First-principles data

Formula, Symmetry, Theory, Result, measured
Sc4BiSb3, Cmmm, mBEEF, density of states within about 0.2 eV of the Fermi level 0.155 states/eV per atom, -
PtNiCu2, P4/mmm, vdW-DF-cx, volume 12.3 Å³ per atom, -
MnGa₂Al₆, P6̄2m, HSE12, calculated band gap 0.00 eV, -
ilmenite-type CaPbO₃, R3̄, DFT (LDA), calculated band gap 1.57 eV, -
Cu₂CdSnS₂Te₂, Fmm2, hybrid DFT (HSE06), calculated smallest direct gap 0.552 eV, -
GeHfO4, C2221, HSE06+BSE, binding energy of the lowest direct exciton 1.385 eV; refractive index at 589 nm with excitons 1.631, -
O-form P₂O₅, -, DFT (r2SCAN), volume 12.7 Å³ per atom, volume 12.45 Å³/atom (diffraction)
ReTiMoS₆, P3m1, DFT (LDA), magnetic moment 0.00 μB per atom, -